Calculated properties

Experimentally, unstrained SrO2 (I4/mmm) has a volume of 13.76 Å³/atom (diffraction). Within r²SCAN, strontium peroxide (space group #71) (-2% uniaxial strain along [100]) is found to have a mean atomic volume of 15 Å3/atom.
V4GaGe (space group P4/mmm) was studied in MACE-MPA-0 (machine-learned potential), where its mean atomic volume equals 14 Å3/atom.
Within r²SCAN, Mg4STe3 (space group #38) is found to have a mean atomic volume of 31 Å3/atom.
Within EAM (force field), Ti8Mo2CuNi (space group I4/mmm) is found to have a mean atomic volume of 16 Å3/atom.
Within GGA-PBEsol, SrB2C2 (space group #140) is found to have a mean atomic volume of 12 Å3/atom.
Within GGA-PBEsol, MgB2GeN4 (space group #121) is found to have a mean atomic volume of 8 Å3/atom.
ScRhAu2 (space group P4/mmm) (+1.5% uniaxial strain along [110]) was studied in GGA-PBEsol, where its mean atomic volume equals 16 Å3/atom.
La2YC3O9F3 (space group Amm2) was studied in SevenNet-0 (machine-learned potential), where its mean atomic volume equals 12 Å3/atom.
Ru2W5MoC2N2 (space group #5) was studied in PET-OMat-S (machine-learned potential), where its mean atomic volume equals 12 Å3/atom.
InTi3N (space group #221) (+4.5% uniaxial strain along [001]) was studied in SG4, where its mean atomic volume equals 14 Å3/atom.
TiRhCuSn (space group F-43m) was studied in GGA-PBEsol, where its mean atomic volume equals 15 Å3/atom.
Within MACE-MPA-0 (machine-learned potential), Ti2PbCaO6 (space group #25) is found to have a mean atomic volume of 14 Å3/atom.
Within MACE-MPA-0 (machine-learned potential), scandium monogermanide (space group #63) is found to have a mean atomic volume of 19 Å3/atom.
AlRuW2 (space group #65) was studied in r²SCAN, where its mean atomic volume equals 15 Å3/atom.
TiNiSi4 (space group R-3m) was studied in HSE, where its mean atomic volume equals 14 Å3/atom.
InGaAl3P5 (space group Imm2) (-1% biaxial strain in the (001) plane) was studied in GGA-PBEsol, where its mean atomic volume equals 21 Å3/atom.
Ag4CuCd (space group #12) was studied in HISS, where its mean atomic volume equals 17 Å3/atom.
Within OFR2, Ag2Ga2S3Te (space group C2) (-1.5% biaxial strain in the (010) plane) is found to have a mean atomic volume of 23 Å3/atom.
MgSn4Se5 (space group R-3m) was studied in GGA-PBEsol, where its mean atomic volume equals 25 Å3/atom.
CoZrAs (space group #216) (-2.4% biaxial strain in the (001) plane) was studied in DFT-LDA, where its mean atomic volume equals 15 Å3/atom.
Within HSE, SnAg2Au (space group #12) is found to have a mean atomic volume of 19 Å3/atom.
Within r²SCAN, niobium monoselenide (space group #187) is found to have a mean atomic volume of 18 Å3/atom.
Al2BaSe2Te2 (space group #66) (+1% uniaxial strain along [100]) was studied in r2SCAN+D4+SOC, where its mean atomic volume equals 33 Å3/atom.
Within SOGGA11-X, calcium peroxide (space group #15) is found to have a mean atomic volume of 12 Å3/atom.
GaV4C2As (space group #187) was studied in GGA-PBEsol, where its mean atomic volume equals 12 Å3/atom.
Within r²SCAN, Hg3Zn4Se7 (space group R3) is found to have a mean atomic volume of 25 Å3/atom.
Cd2NF (space group #141) was studied in PET-MAD-S 1.6 (machine-learned potential), where its mean atomic volume equals 15 Å3/atom.
Within GGA-PBEsol, In2CoAgAu2 (space group #5) (remark: not the ground state) is found to have a mean atomic volume of 18 Å3/atom.
MgGa2O4 (space group R3m) was studied in r²SCAN, where its mean atomic volume equals 10 Å3/atom.
Al4ZnMgO8 (space group #160) was studied in r²SCAN, where its mean atomic volume equals 9 Å3/atom.
Ra2NaO6Br (space group #225) (-1.5% biaxial strain in the (001) plane) was studied in GGA-PBEsol, where its mean atomic volume equals 14 Å3/atom.
RuNb2 (space group #139) was studied in HSE, where its mean atomic volume equals 16 Å3/atom.